According to CHGNet 0.3.0 (machine-learned potential), Cu2O [Pn-3m] (under biaxial strain of +2.4% in the (001) plane) has a lowest zone-center optical phonon frequency (negative if imaginary) of 32.97 1/cm.

At the PET-OMat-S (machine-learned potential) level, W3MoGeSi7 [Imm2] shows an E_form of -0.3 eV per atom.

At the PBE+D3(BJ) level, NbMo2ReS8 [Imm2] (-1.5% biaxial strain in the (010) plane) shows a maximum first-shell bond length around sulfur of 2.436 Å and a lattice strain perpendicular to the (010) planes of 0.525 %.

At the r2SCAN level, Co3Rh [P-6m2] shows a DOS within ~0.2 eV of E_F of 0.761 states/eV per atom, a ⟨v_F⟩ of 3.910 10⁵ m/s, a spin polarisation near the Fermi level of -58.71 % and a highest spin moment of any atom of 2.020 Bohr magnetons.

At the PBE level, HfZrPdP [P21/m] shows a mean distance between the palladium site and the 2 closest atoms of 2.497 Å.

At the rev-vdW-DF2 level, InBNAs [P3m1] shows an E_form of 0.4 eV per atom.

According to SevenNet-0 (machine-learned potential), Mn3PtN [R-3m] (at 16 GPa) has an average volume per atom of 10 A^3/atom. In experiments on Mn3PtN (Pm-3m) at ambient pressure, the volume is 12.53 Å³/atom (diffraction).

According to GFN1-xTB (tight binding), In6PAs4Sb [P3m1] (uniaxial strain ∥ [0001]: -1.2%) has a total energy per atom referenced to zero strain of 0.775 meV atom⁻¹ and a longitudinal stress in uniaxial tension (+) or compression (−) of -0.682 GPa.

According to rev-vdW-DF2, ScGe2SbTe5 [P3m1] (uniaxial strain ∥ [1-100]: -1.6%) has a total energy per atom referenced to zero strain of 1.504 meV atom⁻¹ and a longitudinal stress in uniaxial tension (+) or compression (−) of -1.012 GPa.

According to HSE06@PBE, a sheet of SnZnTe2 (biaxially strained in plane by -1.5%) has a calculated minimum direct band gap of 1.889 eV.

According to LDA, Sb2S3 [Pnma] (uniaxial strain ∥ [010]: +1.5%) has a calculated minimum direct band gap of 1.065 eV. In experiments on unstrained Sb2S3 (Pnma), the smallest direct gap is 1.72 eV (single crystal, optical absorption).

At the PBEsol level, CrFeSTe [P3m1] shows an average volume per atom of 16 A^3/atom.

According to PBE, Ti2CuAl [P4/mmm] (+5.4% shear strain between [001] and [110]) has a DOS within ~0.2 eV of E_F of 1.002 states/eV per atom.

At the PBEsol level, NaLiO2 [P63/mmc] (remark: without LO-TO splitting) shows a maximum zone-center phonon frequency (no LO-TO splitting) of 738 1/cm.

At the GW (G₀W₀@PBE) level, alpha-Al2O3 [R-3c] shows a calculated minimum direct band gap of 8.837 eV. Measurements on Al2O3 (R-3c) find a band gap of 8.8 eV (α, 300 K).

According to HSE06, W4S5Se3 [Pm] (ordering with Pm symmetry, 45% of pairs unlike) (remark: doubtful: it includes the strain energy of another functional's geometry) has an energy measured from that of the Pm ordering with an unlike-pair fraction of 35% of -6.710 meV atom⁻¹.